DFT results

Task: estimate the WC result for B1 barium monoxide.
Answer: theoretical direct band gap 1.887 eV
In experiments on BaO (Fm-3m), the smallest direct gap is 3.98 eV (NaCl type, single crystal, 2 K, direct gap at X point).

Task: estimate the LDA result for tungsten.
Answer: bulk modulus B0 341 GPa
Measurements on it find a bulk modulus of 310 GPa (bcc, 298 K).

Q: What does GGA-PBE give for δ-hafnium mononitride?
A: The C44 is 118.0 GPa, the Hill-averaged Poisson ratio is 0.262, the longitudinal sound velocity vl (polycrystalline) is 5.968 km s⁻¹, the isotropic aggregate VS is 3.387 km s⁻¹ and the Debye temperature derived from elastic moduli is 492.3 K.
In experiments on HfN (Fm-3m), the C44 is 150 GPa (rock salt), the Poisson's ratio is 0.25 (cubic) and the Debye temperature is 291 K (NaCl type, 298 K, diffraction, X-ray Debye-Waller factors).

Q: What does PET-MAD-S 1.6 (machine-learned potential) give for cubic titanium monocarbide (Fm3̄m) (keeping the ZrC lattice)?
A: The longitudinal sound velocity vl (polycrystalline) is 7.710 km s⁻¹, the isotropic aggregate VS is 4.833 km s⁻¹ and the Debye temperature derived from elastic moduli is 670.9 K.

Q: What does PBE+D4 give for MgO (Fm-3m)?
A: The electron effective mass m* is 0.35 mₑ.

Q: What does GGA-PBEsol give for trigonal AgTiS₂ (P3̄m1)?
A: The D_calc is 5.466 g cm⁻³, the average nearest-neighbor distance is 2.512 Å, the cell parameter a is 3.450 Å, the length of lattice vector c is 6.479 Å and the mean distance d_avg of the 6 nearest atoms from the Ag site is 2.691 Å.

Task: estimate the GGA-PBE result for nitratine (NaNO3) (R-3c).
Answer: atomic volume 13.5 Å³/atom
Experiment gives it a volume of 12.50 Å³/atom (diffraction).

Q: What does GGA-PBEsol give for ilmenite-type magnesium metagermanate (at 8 gigapascals)?
A: The electron effective mass m* is 0.35 mₑ.

Task: estimate the PBEsol on HSE06 bands + spin-orbit coupling result for tetragonal ScAlN₂ (P4̄m2) ((001) plane strained biaxially by -1%).
Answer: mean μp within the strained plane at T = 300 K 31.01 cm²/Vs

Task: estimate the GGA-PBEsol result for layered LiCoO2 (R-3m) (at 10 GPa).
Answer: C44 90.20 GPa, Hill-averaged Poisson ratio 0.270, longitudinal sound velocity vl (polycrystalline) 8.039 km s⁻¹, isotropic aggregate VS 4.513 km s⁻¹ and Debye temperature derived from elastic moduli 765.3 K
Measurements on LiCoO2 (R-3m) find a longitudinal speed of sound of 6.96 km/s (roughly, at 95% of full density, by pulse-echo ultrasound, on a textured polycrystal). Measurements on LiCoO2 (R-3m) at ambient pressure find a Poisson's ratio of 0.24 (pulse-echo ultrasound) and a transverse speed of sound of 4.088 km/s (polycrystal, 95% dense, ultrasonic pulse-echo).

Task: estimate the GGA-PBE result for alpha-lithia.
Answer: atomic volume 8.3 Å³/atom
In the lab, Li2O (Fm-3m) shows a volume of 8.26 Å³/atom (diffraction).

Q: What does GGA-PBE give for cubic boron nitride (uniaxial [110] strain of +1.5%)?
A: The atomic volume is 6.0 Å³/atom.
Experimentally, unstrained BN (F-43m) has a volume of 5.91 Å³/atom (diffraction).

Q: What does GGA-PBEsol give for tetragonal copper gallium telluride (I4̄2d) (keeping the CuInTe₂ lattice)?
A: The average nearest-neighbor distance is 2.655 Å and the mean distance d_avg of the 4 nearest atoms from the Ga site is 2.729 Å.

Q: What does LDA give for Li2AuIn (F-43m)?
A: The C44 is 47.43 GPa and the Hill-averaged Poisson ratio is 0.348.

Q: What does r2SCAN+rVV10 give for rhombohedral Y₂Si (R3̄m)?
A: The theoretical energy gap is 0.00 eV.

Task: estimate the PET-MAD-S 1.6 (machine-learned potential) result for trigonal PdAuSnSb (P3m1).
Answer: C44 17.32 GPa, Hill-averaged Poisson ratio 0.401, longitudinal sound velocity vl (polycrystalline) 3.070 km s⁻¹, isotropic aggregate VS 1.250 km s⁻¹ and Debye temperature derived from elastic moduli 150.6 K